Computed values

Within r2SCAN+rVV10, K$_{2}$Zn$_{2}$BiP (Pmm2) is found to have a formation enthalpy of -0.42 eV/atom.
ScAlGe (Cmcm) (wavelength: 250, thickness: 10) was studied in PBEsol, where its colour coordinate b* equals 1, its C* equals 2, its solar absorption efficiency of a flat surface equals 43 %, its luminous transmittance in daylight (10 nm film) equals 19 %, its hyperbolic window width ΔE equals 0.00 eV and its difference in %R between polarizations (λ = 250 nm) equals 8 points.
Within r²SCAN, TmZn$_{2}$ (Imma) is found to have a shear modulus G of 51 GPa and a Young's modulus of elasticity of 126 GPa.
cubic BiKF6 (Ia-3) was studied in r2SCAN+rVV10, where its net magnetization equals 0.00 μB per atom.
BiInSe$_{3}$ (R3m) was studied in r²SCAN, where its theoretical density equals 6.57 g/cm3, its E$_{compound}$ − E$_{competing}$ phases equals 14 meV per atom and its E$_{coh}$ equals 3.00 eV/atom.
ThBi$_{3}$Te (P4/nmm) was studied in vdW-DF-cx, where its volume per atom equals 31.8 Å3/atom.
Ti$_{2}$AlB$_{2}$ (Cmmm) was studied in r²SCAN, where its net magnetization equals 0.00 μB per atom.
Ti$_{2}$TaRe (I4/mmm) was studied in r²SCAN, where its volume per atom equals 16.4 Å3/atom.
CaThNi$_{8}$B$_{2}$ (P6/mmm) was studied in r2SCAN, for the best-conducting or the mean polarisation, where its energy of the first plasmon for the polarisation of highest conductivity or averaged over polarisations equals 9.29 eV.
Within HSE06, α-SnSe (Pnma) is found to have a calculated minimum vertical gap between the valence and conduction bands of 1.10 eV. Measurements on SnSe (Pnma) find a smallest direct gap of 1.07 eV (orthorhombic (GeS-type, Pnma), single crystal, 20 K, photoreflectance).
Within PBEsol, KYGe$_{4}$ (R$\bar{3}$m) is found to have a bulk resistivity at room temperature of 48.5 uOhm cm.
Within a learned potential, harmonic, on a structure that the potential relaxed and DFT didn't, LiReO4 (Cmcm) (element: Li) is found to have a MLIP-predicted lowest ω$_{opt}$(Γ) (< 0 if imaginary) of 74 cm-1, a highest Γ-point phonon frequency without LO-TO splitting (machine-learning potential) of 1005 cm-1, a lowest phonon frequency at cell-doubling wavevectors from a machine-learning potential (negative if imaginary) of 50 cm-1, a frequency of the most unstable phonon mode with a machine-learned interatomic potential (negative, or 0 if all modes are stable) of 0 cm-1, a highest phonon frequency from a machine-learned interatomic potential of 1016 cm-1 and a MLIP-predicted mean phonon wavenumber of 391 cm-1.
Within HSE06, RbAlO$_{2}$ (Fd$\bar{3}$m) is found to have a calculated E$_{gap}$ of 5.07 eV.
MnAl$_{2}$Te$_{4}$ (I$\bar{4}$) was studied in r2SCAN+rVV10, averaged at 300 K, where its average hole effective mass equals 1.53 m_e.
Within r²SCAN, KBaScF$_{6}$ (P3) is found to have a theoretical density of 4.12 g/cm3, an E$_{compound}$ − E$_{competing}$ phases of 14 meV per atom and an E$_{coh}$ of 5.35 eV/atom.
Na$_{2}$CoInH$_{6}$ (Fm$\bar{3}$m) was studied in r2SCAN, averaged at 300 K, where its average hole effective mass equals 0.04 m_e.
Within r²SCAN, Zn$_{4}$PTe$_{2}$I (I$\bar{4}$) is found to have a calculated E$_{gap}$ of 2.03 eV.
CsYCdSe$_{3}$ (Cmcm) was studied in r²SCAN, where its ε$_{∞}$ equals 5.09.
Zr$_{2}$PtN (Cmcm) was studied in r²SCAN, where its net magnetization equals 0.00 μB per atom.
Within r2SCAN+rVV10, Y3CuO6 (Cmmm) is found to have a volume per atom of 13.5 Å3/atom.
BaC$_{4}$O$_{4}$ (P4/mcc) was studied in r²SCAN, where its calculated E$_{gap}$ equals 2.44 eV.
cubic DyPd2Cd (Fm-3m, No. 225) was studied in a learned potential, Reuss's bound at 300 K, on a structure that the potential relaxed and DFT didn't, where its Reuss bulk modulus at 300 K from a machine-learning interatomic potential equals 105 GPa.
B2 KCl was studied in HSE06, where its calculated E$_{gap}$ equals 6.52 eV. Experiment gives KCl (Fm-3m) a band gap of 8.1 eV (threshold of recombination-luminescence excitation).
Within r²SCAN, Rh$_{3}$S$_{4}$ (C2/m) is found to have a theoretical density of 6.37 g/cm3, an E$_{compound}$ − E$_{competing}$ phases of 88 meV per atom, an E$_{coh}$ of 4.55 eV/atom and a density of states at the Fermi energy of 0.36 per eV per atom.